Calculated properties

As4GeSiSn [P2, #3], -0.5% equibiaxial strain in (001); PBE; volume: 25 Å³/atom
Ba2FeO6Sn [P4/mmm, #123]; PBEsol; formation energy: -2.1 eV/atom
Co2FeMn [P4/mmm, #123]; PBEsol; net magnetic moment: 2.2 μB/atom
W [Im-3m]; PBEsol; volume: 16 Å³/atom; vs observed: volume 15.85 Å³/atom (diffraction)
ScSbO4 [Cmmm]; WC; hole mass (harmonic mean over directions): 1.623 m_e
AlGaO3 [R-3, #148], R-3 ordered phase, 38% dissimilar pairs; PBEsol; formation energy: -2.5 eV/atom
CGeSi2 [I-42d, #122], +1% equibiaxial strain in (001); GFN1-xTB (tight binding); mean electron effective mass: 0.32 m_e
HfO2 [P4_2/nmc, #137]; GW (G₀W₀@PBE); calculated smallest direct gap: 6.333 eV; vs observed: HfO2 (monoclinic, P21/c): smallest direct gap 5.61 eV (powder, 300 K, diffuse reflectance)
Cu3S3SeV [R3m, #160], +2.25% biaxial strain parallel to (0001), zero out-of-plane strain; r²SCAN; calculated smallest direct gap: 1.428 eV
ordered W0.5Mo0.5SSe [Pm, #6]; LDA; hole mass (harmonic mean over directions): 0.801 m_e
LiPd2Sb [Fm-3m, #225]; PBEsol; density of states within about 0.2 eV of the Fermi level: 0.402 states/eV per atom; mean Fermi velocity: 8.067 10⁵ m/s
YSc2In2N5 [Imm2], -1% biaxial strain in the (001) plane; LDA; volume: 12 Å³/atom
CoCs2Se2 [Ibam, #72]; MACE-MPA-0 (machine-learned potential) (remark: not the ground state); volume: 36 Å³/atom
AlGa3N3Sb [P3m1, #156]; MACE-MPA-0 (machine-learned potential); formation energy: -0.5 eV/atom
MoO9W2 [Cmmm, #65], +3.6% biaxial strain parallel to (001), zero out-of-plane strain; HSE06@PBE; calculated smallest direct gap: 2.260 eV
ScIn2GaO6 [R3], -3.6% biaxial strain in the (0001) plane; PBE; lowest optical phonon at the zone centre (negative if imaginary): 129.8 cm⁻¹